Compound & Symmetry & System & Functional & Remark & Result & expt. \\
\hline
HfTiCu & P4/nmm & - & HSE06 & - & calculated bandgap 0.00 eV & - \\
Ga$_5$N$_2$P$_2$As & Imm2 & -1% strain applied along the [010] axis & PBEsol & - & calculated lowest direct bandgap 0.332 eV & - \\
Y$_6$Au$_4$AlGa & Cmmm & - & r2SCAN+D3(BJ)-ATM & - & calculated bandgap 0.00 eV & - \\
KScIn2Br6 & R3 & - & PBEsol & - & calculated bandgap 2.26 eV & - \\
WNi$_7$ & Fm$\bar{3}$m & +1.6% strain applied along the [111] axis & HSE06 & doubtful & max. atomic spin moment m$_s$ 1.043 Bohr magnetons & - \\
TiGeO$_4$ & C2/m & ordered, space group C2/m, 75% unlike pairs & HSE06 & doubtful: it includes the strain energy of another functional's geometry & energy measured from that of the C2/m ordering with an unlike-pair fraction of 25% -9.321 meV/atom & - \\
V$_5$B$_6$ & Cmmm & +2.4% (001) biaxial strain & r²SCAN & - & lattice constant a 3.038 angstrom; b lattice parameter 21.66 angstrom; unit-cell edge length c 2.996 angstrom; ρ 5.385 g cm⁻³; mean nearest-neighbor separation 2.002 angstrom; shortest bond length from V to its first coordination sphere 2.228 angstrom & V5B6 (Cmmm): a = 2.974 Å (quoted experiment, on the paper's own axes) \\
Sr$_2$AuZn$_2$Sb$_3$ & P6$_3$/mmc & P = 0.5 GPa & HSE06 & - & calculated bandgap 0.00 eV & - \\